Calculated properties

1. ordered K0.4Na0.6Br (C2/m, no. 12): r²SCAN me* 0.37 m_0
2. Fe4Cd3Ge (P4/mmm, no. 123): HSE (remark: doubtful: it relaxed to a cell whose proportions differ from the given one's by over 8%) magnetic moment per atom 1.5 μ_B/atom
3. Fe4PtNi (Cmmm, no. 65), biaxial ε∥ = +0.8%, (001) plane: MVS density of states N(E) averaged over approximately EF ± 0.2 eV 0.854 states/eV per atom, degree of spin polarisation around EF -68.46 %, maximum local spin moment 2.947 μB
4. VBSe (R-3m, no. 166): PBEsol+DMFT maximum dynamically screened moment of a d shell in the paramagnetic state 0.114 μB, highest instantaneous on-site magnetic moment of the d electrons 1.787 μB, quasiparticle mass enhancement 1.186
5. Ba2Ag3Se2P2 (I4/mmm, no. 139): PET-MAD-S 1.6 (machine-learned potential) min. optical phonon freq. at Γ (imag. as negative) -116.1 cm⁻¹
6. Sc2PdRh (P4/mmm): PET-OMat-S (machine-learned potential) volume 18 Å³/atom
7. Nb3Ru2Mo4 (P-3m1, no. 164): r²SCAN G_VRH 96.38 GPa, polycrystalline Young's modulus (Hill) 255.7 GPa, elastic stiffness constant C12 171.6 GPa, elastic stiffness constant C13 193.2 GPa, elastic stiffness constant C33 369.0 GPa, elastic stiffness constant C44 106.7 GPa
8. KCN (Cc), at 0.5 GPa: PET-OMAD-S (machine-learned potential) (remark: doubtful: it relaxed to a cell whose proportions differ from the given one's by over 8%) bulk modulus 16 GPa; vs measured: KCN (cubic, Fm-3m) at ambient pressure: bulk modulus 14.3 GPa (single crystal, 298 K, derived from single-crystal elastic constants)
9. CeSeF (P63/mmc, no. 194), cell parameters taken from CeSF: DFT-LDA calculated band-gap energy 0.0 eV
10. ordered In0.4Ga0.6N (Cm, no. 8): r²SCAN direction-averaged hole mass mh (harmonic mean) 0.246 m_0
11. TiAg2Al (P4/mmm, no. 123): HSE calculated band-gap energy 0.0 eV
12. CeCo2Al3 (P6/mmm, no. 191): GGA-PBEsol (remark: without LO-TO splitting) highest Γ-point phonon frequency 495 cm⁻¹
13. WSbS5 (C2/c, no. 15): MS-PBEl density of states N(E) averaged over approximately EF ± 0.4 eV 0.375 states/eV per atom
14. TiRuBr6 (P-31m, no. 162): rev-vdW-DF2 calculated minimum direct band gap 0.637 eV
15. TiRuAl (Amm2, no. 38), -1.5% [001] uniaxial strain: r²SCAN+rVV10 density of states N(E) averaged over approximately EF ± 0.4 eV 0.950 states/eV per atom
16. PtAg3 (P63/mmc, no. 194), initial space group Cmcm: SOGGA (remark: without LO-TO splitting) highest Γ-point phonon frequency 211 cm⁻¹
17. MgYRh2Ge2 (P-3m1, no. 164): MACE-MPA-0 (machine-learned potential) formation energy -0.8 eV atom⁻¹
18. SrCaNi4F12 (C2/m), -1% biaxial strain in the (001) plane: GGA-PBEsol volume 13 Å³/atom
19. Ti2Zr2O (P4/mmm), -1.6% biaxial strain in the (110) plane: r²SCAN out-of-plane strain normal to (110) 1.402 %
20. CsMgIrCl6 (P312, no. 149): SevenNet-l3i5+D3(BJ) (machine-learned potential) volume 29 Å³/atom
21. VAu3 (Pm-3m, no. 221): MACE-MPA-0 (machine-learned potential) volume 18 Å³/atom
22. K2NaLaF6 (I4/m): DD-PBE0 calculated band-gap energy 11.6 eV
23. wurtzite indium antimonide, -2.4% [0001] uniaxial strain: r²SCAN volume 35 Å³/atom; vs measured: unstrained InSb (F-43m): volume 34.12 Å³/atom (diffraction)
24. ZnSe (P63mc), -2.4% uniaxial strain along [11-20]: PET-MAD-S 1.6+D3(BJ) (machine-learned potential) strain energy Es 3.531 meV/atom, σ (uniaxial, tension positive) -2.107 GPa
25. MnFe3Co3 (Fmm2, no. 42), +2.4% [010] uniaxial strain: r²SCAN calculated band-gap energy 0.0 eV
26. HgMnSSe (Cm, no. 8): HSE formation energy -0.7 eV atom⁻¹
27. C11H6ClO3P (P-1, no. 2): r²SCAN+D3(BJ) volume 11 Å³/atom; vs measured: volume 11.48 Å³/atom (143 K, diffraction)
28. ordered Y2Se0.5Te2.5 (C2/m, no. 12): GGA-PBEsol volume 32 Å³/atom
29. Rb2Ag2ZrSe4 (C222, no. 21): r²SCAN volume 30 Å³/atom
30. CaC2 (calcium carbide) (I4/mmm, no. 139), biaxial ε∥ = +1.5%, (001) plane: GGA-PBEsol min. optical phonon freq. at Γ (imag. as negative) 209.4 cm⁻¹, mean clamped-ion dielectric constant 4.101, mean long-wavelength refractive index 2.025, birefringence (ne − no) 0.281; vs measured: unstrained CaC2 (I4/mmm): refractive index 1.75, size of the birefringence 0.05 (at 589 nm)
31. Fe2CoPt3 (Cmmm), at 5 GPa: vdW-DF2 magnetic moment per atom 1.4 μ_B/atom
32. Au3Ni5 (I-4m2, no. 119): HSE calculated band-gap energy 0.0 eV